First-principles data

| Compound | Symmetry | System | Method | Volume [Å³ per atom] | observed |
|---|---|---|---|---|---|
| intermetallic ScCu2Zn | Fm-3m | - | optB88-vdW | 14.8 | - |
| intermetallic LuRhPtAu | Pmmm | - | GGA-PBEsol | 16.5 | - |
| KInS (potassium indium sulfide) | P2_1/m | - | HSE06 hybrid DFT | 31.3 | - |
| Ag2In2SeS3 | C2 | +0.5% biaxial strain in the (001) plane | SevenNet-l3i5 (machine-learned potential) | 26.3 | - |
| Ba2H3Cl | P-3m1 | - | DFT-LDA | 19.0 | - |
| HfPt2O6 (hafnium platinum oxide) | P-31m | - | GGA-PBEsol | 11.3 | - |
| TaNb4CN4 | P3m1 | - | GGA-PBEsol | 10.8 | - |
| MgBi2O6 (magnesium bismuth oxide) | P-31m | - | rev-vdW-DF2 | 13.2 | - |
| intermetallic W2AlRh | Pmm2 | - | PET-OMat-S (machine-learned potential) | 15.3 | - |
| Ca2Al2Se5 (calcium aluminum selenide) | P-3m1 | - | optB88-vdW | 26.4 | - |
| TiWC (titanium tungsten carbide) | I4_1md | - | r²SCAN+SOC | 12.5 | - |
| Hf4BN3 | Pm-3m | - | r2SCAN meta-GGA | 12.1 | - |
| ordered MgS0.5Te0.5 | P3m1 | at 4 GPa | DFT-LDA | 25.1 | - |
| Ba2ScO4 (barium scandium oxide) | I4/mmm | - | r²SCAN+SOC | 16.5 | - |
| K5CuO4 (potassium copper oxide) | C2/m | - | PBEsol+U+D3(BJ) | 18.1 | - |
| beta-SrCN2 | R-3m | - | TPSS | 17.5 | volume 17.12 Å³/atom (293 K, diffraction) |